Simulation summary

| Crystal | Space group | System | Functional | Remark | Result | measured |
|---|---|---|---|---|---|---|
| trirutile-type Li2MoF6 | P42/mnm | - | r²SCAN+U | the magnetic order is undecided | magnetic moment 0.22 μB/atom | - |
| AlCOSc | P63mc | - | r²SCAN, of the electrons alone, at long wavelengths | - | refractive index 2.649; birefringence 0.399 | - |
| As3PSi2Zn2 | Fmm2 | - | r2SCAN | - | formation energy -0.26 eV/atom | - |
| RbSbTeZn2 | I4mm | - | HSE06 | - | formation energy -0.55 eV/atom | - |
| CrNbSi | P-62m | - | r2SCAN | - | largest atomic moment 2.36 μB; magnetisation 0.58 T; size of the spin polarisation at Fermi level 29 %; lead of parallel spins over the best other order 46 meV per magnetic atom | - |
| F5O2RbTi2 | Pmmm | - | r2SCAN | - | density 3.43 g/cm³; cohesive energy 5.44 eV/atom | - |
| KO6VW | Cm | - | r²SCAN+rVV10 | - | magnetic moment 0.00 μB/atom | - |
| Ir7Ni | P-6m2 | - | r²SCAN+rVV10 | - | density 21.26 g/cm³; energy above competing phases 36 meV/atom; cohesive energy 7.23 eV/atom; states at Fermi level 1.03 per eV per atom | - |
| FLuS | P63/mmc | - | HSE06 | - | calculated least direct gap 4.55 eV | - |
| ordered Zr0.5Ti0.5N | R-3m | - | r2SCAN | - | resistivity at 300 K of a square wire 8 nm wide in r2SCAN 28.2 μΩ cm | - |
| CeNPt | Cmcm | - | r2SCAN | - | magnetic moment 0.00 μB/atom | - |
| Ag2Ca3NaO6 | Cm | - | r²SCAN+rVV10 | - | formation energy -1.91 eV/atom | - |
| guanajuatite (Bi2Se3) | - | - | r²SCAN+rVV10 | - | magnetic moment 0.00 μB/atom | - |
| GeO8PbZr2 | I-42m | - | r2SCAN | - | electronic permittivity 5.49; lowest optical vibration 133 cm⁻¹; highest vibration at Γ, with the longitudinal shift 759 cm⁻¹; largest principal refractive index 2.36; largest principal Born charge of Zr 5.81 e | - |
| AgBr2Cu | P-4m2 | - | r2SCAN | - | volume 26.2 Å³/atom | - |
| Ba2MoO6Sr | Fm-3m | - | HSE06 | - | volume 15.8 Å³/atom | - |
| Ba3In2O6 | I4/mmm | - | r²SCAN with independent particles and G0W0's gap, at long wavelengths | - | long-wave birefringence by independent particles 0.028; long-wave refractive index by independent particles 1.97 | - |
| Ag3RbTe2 | C2/m | - | r2SCAN | - | volume 29.0 Å³/atom | volume 28.47 Å³/atom (diffraction) |
| Te2Zr3 | I4/mmm | - | r²SCAN+rVV10 | - | highest plasma frequency of any direction 3.55 eV; difference between the highest and the lowest plasma frequency 2.39 eV | - |
| InO6TaTi | P42nm | - | r2SCAN | with a line 97% as strong at 185 cm⁻¹ | strongest infrared line 268 cm⁻¹ | - |
| K2NiF4-type Ba2O4Sn | - | - | r²SCAN, of the electrons alone, at long wavelengths | - | refractive index 1.997; birefringence 0.027 | - |
| Tc3B4C | P-6m2 | - | r2SCAN | - | density 7.88 g/cm³; energy above competing phases 81 meV/atom; cohesive energy 6.70 eV/atom; states at Fermi level 0.29 per eV per atom | - |
| D019 GaTi3 | P63/mmc | - | r2SCAN | - | volume 16.2 Å³/atom | volume 16.54 Å³/atom (diffraction) |
| CuAu-ordered CuGaS2 | P-4m2 | - | HSE06 | - | volume 18.9 Å³/atom | CuGaS2 (I-42d): volume 18.75 Å³/atom (diffraction) |
| Nb2O5 | I-4 | - | r2SCAN | - | density 4.58 g/cm³; energy above competing phases 6 meV/atom; cohesive energy 6.75 eV/atom | Nb2O5 (phase not stated): density 4.6 g/cm³ (given as specific gravity), cohesive energy 6.79 eV per atom |
| BeNaSb | P63/mmc | temperature: 300, grain: 50 | Boltzmann equation in PET-MAD, on a structure that the potential relaxed and DFT didn't | - | mean lattice thermal conductivity at 300 K by the Boltzmann equation in a learned potential 8.49 W/(m K); lattice thermal conductivity in its best direction at 300 K by the Boltzmann equation in a learned potential 11.86 W/(m K); lattice thermal conductivity in its worst direction at 300 K by the Boltzmann equation in a learned potential 1.76 W/(m K); ratio of the best direction's lattice thermal conductivity to the worst's at 300 K by the Boltzmann equation in a learned potential 6.75; mean lattice thermal conductivity with one isotope of each element at 300 K by the Boltzmann equation in a learned potential 8.58 W/(m K); mean width of the phonons, as a share of their frequency, at 300 K by the Boltzmann equation in a learned potential 1.8 % | - |
| GaNaO5Zn3 | P1 | - | an optimally tuned hybrid with spin-orbit coupling | - | calculated band gap 4.06 eV | - |
| Janus SnSeS | P3m1 | temperature: 600, doping: 20 | scattering in proportion to the density of states in r²SCAN with spin-orbit coupling | - | Seebeck coefficient with 10²⁰ electrons per cm³ at 600 K, with scattering in proportion to the density of states -202 μV/K; Seebeck coefficient with 10²⁰ holes per cm³ at 600 K, with scattering in proportion to the density of states 204 μV/K | - |
| AgBr4Cl2Cs2Sn | I4/mmm | - | r2SCAN | - | magnetic moment 0.00 μB/atom | - |
| ordered Sn0.5Ge0.5I2 | P2/m | - | derived from a calculation of effective masses (r²SCAN on HSE06+D3's structure, without spin-orbit coupling) | - | mean hole mass within the layers in r2SCAN 0.86 mₑ | - |
| HfO2 | Pnma | - | r2SCAN | - | volume 11.1 Å³/atom | HfO2 (P21/c): volume 11.53 Å³/atom (diffraction) |
| S5SnSr4 | I4/mmm | - | a calculation of effective masses (r²SCAN on HSE06's structure, without spin-orbit coupling) | - | holes' distance to the next band at their edge 2.17 eV; electrons' least distance to the next band, among the states near their edge 0.91 eV; holes' least distance to the next band, among the states near their edge 2.07 eV; mean mass of the heavier carrier in r2SCAN 0.21 mₑ | - |